HfSe3TaTe (P3m1) was studied in DFT-HSE06, where its density of states within about 0.2 eV of the Fermi level equals 0.396 states/eV per atom.
Within DFT-PBEsol, GeNi3PdSi3 (R3) (-2% uniaxial strain along [11-20]) is found to have a volume of 12.2 Å³/atom.
Cl5STl2V (I4mm) was studied in PBEsol+DMFT, where its largest lasting moment of a d shell in the paramagnet equals 0.000 μB and its largest instantaneous moment of a d shell equals 1.625 μB.
CaInLaLi (F-43m) was studied in OFR2, where its density of states within about 0.4 eV of the Fermi level equals 0.644 states/eV per atom.
Cu4Al5 (P-1) was studied in HSE12s+SOC, where its density of states within about 0.2 eV of the Fermi level equals 0.253 states/eV per atom.
Within r²SCAN+rVV10, NbS6Sn2 (P-31m) is found to have a density of states within about 0.2 eV of the Fermi level of 0.244 states/eV per atom.
Within rev-vdW-DF2, LiO2Y (P4/nmm) (on the lattice of LiBiO2) is found to have a median energy of the optical transitions of 7.696 eV.
F4La2SrTe2 (I4/mmm) was studied in HSEsol, where its theoretical band gap equals 1.18 eV.
CoIr7Ru4 (C2) was studied in MACE-MPA-0 (machine-learned potential), where its volume equals 14.0 Å³/atom.
MgCrCo2B4 (Pmmm) was studied in DFT-HSE06, where its volume equals 8.8 Å³/atom.
Within r²SCAN+D3(BJ), TeO2 (Aea2) is found to have a volume of 14.1 Å³/atom. Experimentally, TeO2 (P41212) has a volume of 14.70 Å³/atom (diffraction).
CuGa2PSe2 (I-4m2) was studied in DFT-r2SCAN, where its hole mass (harmonic mean over directions) equals 0.243 m_e and its median energy of the optical transitions equals 4.558 eV.
MgHgSe2 (P-6m2) was studied in PET-MAD-S 1.6 (machine-learned potential), where its bulk modulus equals 47 GPa.
C10H8Cl2AgI2N2 (P-1) (-3.6% biaxial strain in the (001) plane, other dimensions held) was studied in r²SCAN+D3(BJ), where its density of states within about 0.4 eV of the Fermi level equals 0.109 states/eV per atom, its energy relative to the unstrained cell equals 4.119 meV/atom and its mean in-plane stress, positive in tension equals -1.578 GPa.
Co3NiGe4 (C2/m) was studied in DFT-PBEsol, where its elastic Debye temperature equals 452.1 K.
Bi2STe2 (P2/m) was studied in HSE06+D3(BJ), where its theoretical smallest direct gap equals 1.068 eV. In experiments on Bi2STe2 (R-3m), the band gap is 0.22 eV (polycrystal, from the Seebeck coefficient against temperature).
CsFI (I4/mmm) was studied in WC (remark: without LO-TO splitting), where its highest zone-center phonon equals 272 cm-1.
Within DFT (LDA), inverse Heusler CoGeMn2 (-2.25% biaxial strain in the (001) plane) is found to have a magnetic moment of 0.75 μB/atom. Experiment gives unstrained CoGeMn2 (F-43m) a saturation moment per atom of 0.7475 μB (polycrystal, 5 K, SQUID).
Within DFT-PBEsol, CdCrF6Tl (P312) is found to have a density of 5.131 g/cm³, a mean distance to the nearest neighbour of 2.046 Å, a lattice constant a of 5.629 Å, a lattice constant c of 5.693 Å and a mean distance from the F site to its 2 nearest neighbours of 2.081 Å.
CuMoO4 (Cmcm) (+2.4% uniaxial strain along [100]) was studied in optB88-vdW, where its magnetic moment equals 0.17 μB/atom.
GaTl2Zr (I4/mmm) was studied in PET-OMat-S (machine-learned potential), where its elastic constant C44 equals 41.57 GPa, its Poisson's ratio (Hill average) equals 0.265, its longitudinal speed of sound in a polycrystal equals 3.410 km/s, its transverse speed of sound in a polycrystal equals 1.929 km/s and its elastic Debye temperature equals 226.5 K.
Within DFT-r2SCAN, ordered Sn0.75Ge0.25O2 (Pmmm) (-1% biaxial strain in the (010) plane) is found to have a volume of 11.3 Å³/atom.
PdAu6Al (I4/mmm) was studied in PET-OMat-S (machine-learned potential), where its elastic constant C44 equals 16.65 GPa, its Poisson's ratio (Hill average) equals 0.443, its longitudinal speed of sound in a polycrystal equals 3.108 km/s, its transverse speed of sound in a polycrystal equals 0.993 km/s and its elastic Debye temperature equals 130.6 K.
Al2Ga3InN6 (C222) was studied in DFT-r2SCAN, where its lattice constant a equals 4.539 Å, its lattice constant b equals 13.61 Å, its lattice constant c equals 4.536 Å, its density equals 5.477 g/cm³, its mean distance to the nearest neighbour equals 1.935 Å and its shortest distance from N to its first shell of neighbours equals 1.901 Å.
Ir2Si2Sr (I4/mmm) (-1.5% uniaxial strain along [100]) was studied in HSEsol, where its theoretical band gap equals 0.00 eV.
Al4Te2SeS (R3m) was studied in r²SCAN+D3(BJ), where its bulk modulus equals 28 GPa.
Within DFT-r2SCAN, HfNiSi4Zr2 (Pm) is found to have a volume of 16.6 Å³/atom.
Al3NiRh (P3m1) was studied in DFT (LDA), where its formation energy equals -0.74 eV/atom.
Within DFT-r2SCAN, antiperovskite AlCLu3 (on the lattice of Lu3TlC) is found to have a lowest optical phonon at the zone centre (negative if imaginary) of 89.28 cm⁻¹.
Within SCAN, CdCoF5 (Immm) (spins ferromagnetic) is found to have a largest spin moment on one atom of 3.254 μB.
IrPt12Rh3 (Imm2) was studied in DFT-PBEsol, where its volume equals 15.8 Å³/atom.
Within WC, Mg4Pd3Zn (R-3m) is found to have a density of states within about 0.2 eV of the Fermi level of 0.350 states/eV per atom.